Calculated properties

## CuAu-ordered GaAlAs2 [P-4m2], Ge substituting for As, 1 in 16
GGA-PBE results
computed largest E$_{g}$ near the Fermi energy: 0.739 eV
computed HOMO-LUMO gap: 0.000 eV

## ordered WS$_{1.5}$Se$_{0.5}$ [P3m1]
PBE+D3(BJ) results
computed largest E$_{g}$ near the Fermi energy: 0.813 eV
computed HOMO-LUMO gap: 0.813 eV

## GaAl$_{2}$N$_{3}$ [Cmc2$_{1}$], Al$_\text{Ga}^{0}$, supercell of 48 atoms
HSE06@PBE results
computed largest E$_{g}$ near the Fermi energy: 4.791 eV
computed HOMO-LUMO gap: 4.791 eV
measured: GaAl2N3 (alloy, P63mc): band gap = 4.87 eV (film, optical transmittance and reflectance)

## In$_{3}$AlGa$_{2}$N$_{6}$ [P31m], V$_\text{N}^{0}$ (next to 1 Ga and 3 In), supercell of 36 atoms
PBE+D3(BJ) results
computed largest E$_{g}$ near the Fermi energy: 1.500 eV
computed HOMO-LUMO gap: 0.000 eV

## alpha-quartz SiO2 [P3121]
PBE+D3(BJ) results
computed largest E$_{g}$ near the Fermi energy: 6.191 eV
computed HOMO-LUMO gap: 6.191 eV
measured: band gap = 9.0 eV (quartz, approximate)

## GaAl$_{2}$P$_{3}$ [C222], Sn$_\text{Al}$ (site 1 of 3), 1 in every 8 substituted
revPBE+D3(BJ) results
computed largest E$_{g}$ near the Fermi energy: 1.669 eV
computed HOMO-LUMO gap: 0.000 eV

## wurtzite aluminum nitride [P6$_{3}$mc], C$_\text{N}$, 1 in every 18 substituted
HSE06@PBE results
computed largest E$_{g}$ near the Fermi energy: 3.547 eV
computed HOMO-LUMO gap: 1.298 eV
maximum spin magnetic moment on a single atom: 0.175 μB
measured: undoped AlN (adamantine, P63mc): band gap = 6.2 eV (300 K)

## ordered W$_{0.75}$Mo$_{0.25}$SeTe [Pmm2]
DFT-LDA results
computed largest E$_{g}$ near the Fermi energy: 0.634 eV
computed HOMO-LUMO gap: 0.634 eV

## MgZn$_{5}$S$_{6}$ [P3m1], I$_\text{S}$ (site 4 of 6), 1 in every 18 substituted
GGA-PBE results
computed largest E$_{g}$ near the Fermi energy: 1.797 eV
computed HOMO-LUMO gap: 0.000 eV

## CdZn$_{2}$O$_{3}$ [Cm], Zn$_\text{Cd}^{0}$ (site 2 of 2), supercell of 36 atoms
HSE06@PBE results
computed largest E$_{g}$ near the Fermi energy: 1.871 eV
computed HOMO-LUMO gap: 1.871 eV

## ordered In$_{0.25}$Ga$_{0.75}$Te [P3m1], S$_\text{Te}$ (site 2 of 4), 1 in every 16 substituted
HSE06@PBE results
computed largest E$_{g}$ near the Fermi energy: 0.662 eV
computed HOMO-LUMO gap: 0.662 eV

## ordered SnS$_{1.5}$Se$_{0.5}$ [P1]
GGA-PBE results
computed largest E$_{g}$ near the Fermi energy: 0.673 eV
computed HOMO-LUMO gap: 0.673 eV

## cubic barium zirconate, V$_\text{Ba}^{0}$, supercell of 40 atoms
GGA-PBE results
computed largest E$_{g}$ near the Fermi energy: 3.352 eV
computed HOMO-LUMO gap: 0.000 eV
measured: undoped BaZrO3 (cubic perovskite, Pm-3m): band gap = 5.3 eV

## KYS$_{2}$ [R-3m]
HSE results
computed largest E$_{g}$ near the Fermi energy: 3.381 eV
computed HOMO-LUMO gap: 3.381 eV
measured: KYS2 (R-3m): optical gap = 4.01 eV (at room temperature, from photoluminescence excitation spectra, on an Eu-doped single crystal)

## ordered InGa$_{0.5}$Al$_{0.5}$O$_{3}$ [P-6m2], V$_\text{O}^{0}$ (next to 3 Ga), supercell of 30 atoms
GGA-PBE results
computed largest E$_{g}$ near the Fermi energy: 1.618 eV
computed HOMO-LUMO gap: 1.618 eV

## LuScSi2O7 [C2], neutral Lu interstitial, 33-atom cell
HSEsol results
computed largest E$_{g}$ near the Fermi energy: 4.638 eV
computed HOMO-LUMO gap: 0.864 eV
total spin moment per cell: 1 μB
maximum spin magnetic moment on a single atom: 0.189 μB